Calculated properties

Q: What does PET-OMAD-S (machine-learned potential) give for TaNbGa6 (C2/m)?
A: The atomic volume is 15.4 A^3/atom.

Q: What does DFT (PBEsol) give for a (100) slab of tetragonal CaAgNiP₂ (I4̄m2) (film 4.0 angstroms in thickness)?
A: The work function Φ is 3.32 eV.

Q: What does GFN1-xTB (tight binding) give for CuAu-ordered In₀.₅Ga₀.₅P (P4̄m2)?
A: The Debye temperature from elastic wave velocities is 318.8 K.

Task: estimate the DFT (PBEsol) result for Sb substituting for Sn (site 4 of 5) in Sn5SiGe6 (P3m1) (6.67% Sb).
Answer: lattice parameter a 4.280 Å, average bond length at the dopant site (4 nearest neighbors) 2.727 Å and per-atom volume change ΔV/V_0 0.684 %

Q: What does DFT (PBE) give for the (10-10) surface of TiS (P63/mmc) (11.3 Å film)?
A: The surface formation energy is 1.03 J m⁻².

Task: estimate the HSE06@PBE result for LiNbO3-type LiTaO₃.
Answer: calculated energy band gap 5.66 eV
Measurements on it find a band gap of 4.71 eV (UV absorption edge).

Q: What does DFT (r2SCAN) give for Zr substituting for Ti (15-fold site) in Ti7Nb3Si6 (P-62m) (1 in 14)?
A: The lattice parameter a is 7.484 Å, the lattice parameter c is 5.118 Å, the average bond length at the dopant site (15 nearest neighbors) is 3.060 Å and the per-atom volume change ΔV/V_0 is 1.034 %.

Task: estimate the DFT (PBEsol) result for monoclinic ordered LiAl₀.₇₅Ga₀.₂₅O₂ (C2).
Answer: atomic volume 10.8 A^3/atom

Q: What does DFT (PBE) give for a zinc dopant on a gallium site in hexagonal ordered InGa₀.₅Al₀.₅O₃ (P6̄m2) (1-in-4 replacement)?
A: The cell spin magnetic moment is 0.945 Bohr magnetons and the largest atomic spin magnetic moment is 0.150 Bohr magnetons.

Q: What does DFT (PBEsol) give for a (112̄0) slab of hexagonal Ba₂AgAuBi₂ (P6̄m2) (film 5.0 angstroms in thickness) (remark: doubtful: it includes the strain energy of another functional's geometry)?
A: The surface formation energy is 0.69 J m⁻².

Task: estimate the DFT (PBEsol) result for a (100) slab of MnP-type NiSi (film 10.2 angstroms in thickness).
Answer: avg. NN distance r_NN 2.264 Å, height difference between the highest and lowest nuclei in the film 9.200 Å and minimum atomic pair distance r_min 2.227 Å

Task: estimate the DFT (PBEsol) result for orthorhombic CaHfSi₂ (Amm2).
Answer: density of states at the Fermi level 0.419 states/eV per atom and Fermi-surface average of v_F 4.707 10⁵ m/s